DFT results

DFT (LDA) run on CNVZr (R3m, #160), -0.5% uniaxial strain along [0001] finished: density of electronic states g(E) within roughly 0.2 eV on either side of the Fermi level = 0.462 states/eV per atom, ⟨vF⟩ = 3.922 10⁵ m/s
DFT (PBEsol) run on AlGaIn₅N₇ (R3m, #160) finished: mh* (harmonic average over directions) = 0.646 m_e
DFT (r2SCAN) run on LiNbO3-type O₃PbZn (R3c, #161) finished: atomic volume = 12.3 Å³ per atom
DFT (LDA) run on LiO₂Sc (P6₃/mmc, #194) finished: lowest zone-centre optic mode frequency (negative when imaginary) = -150.0 cm⁻¹
N12-SX run on C₄H₅I₃O₃ (P1̄, #2), at 6 GPa finished: computed minimum vertical band gap = 2.581 eV
DFT (PBEsol) run on Ca3SO6 (R-3) finished: C33 = 244.1 GPa, C44 = 48.99 GPa, polycrystalline Poisson's ratio ν (Hill average) = 0.326, longitudinal sound velocity vl (polycrystalline) = 7.527 km s⁻¹, polycrystalline transverse sound velocity = 3.821 km s⁻¹, elastic Debye temperature θD = 570.6 K
DFT (PBEsol) run on Ta3Ge (I-4), +1.5% biaxial strain in the (001) plane finished: density of electronic states g(E) within roughly 0.4 eV on either side of the Fermi level = 0.666 states/eV per atom, ΔE vs. the undeformed cell = 8.604 meV atom⁻¹, mean in-plane normal stress in the tension-positive convention = 5.456 GPa
optB88-vdW run on C₁₄H₁₂F₄I₂N₂ (P2₁/c, #14) finished: electron effective mass = 2.81 m_e
HSE06+D3 run on C₃₀H₁₈ (C2/c, #15), at 2 GPa finished: atomic volume = 9.2 Å³ per atom [measured: C30H18 (C2/c) at ambient pressure: volume 10.65 Å³/atom (296 K, diffraction)]
DFT (r2SCAN) run on BaIn2Te4 (I422) finished: formation energy = -0.97 eV/atom
hybrid DFT (HSE06) run on Ag₄Au (I4/mmm, #139) finished: computed electronic band gap = 0.00 eV
PET-MAD-S 1.6 (machine-learned potential) run on LaRu₂Si (Cmcm, #63) finished: compression modulus = 129 GPa